Calculated properties

According to DFT-LDA, tetragonal SnTe (I4/mmm) has a volume of 31 Å³ per atom. Experiment gives SnTe (Fm-3m) a volume of 31.55 Å³/atom (diffraction).
According to GGA-PBEsol, Ti2HfC (P63/mmc) has a volume of 15 Å³ per atom.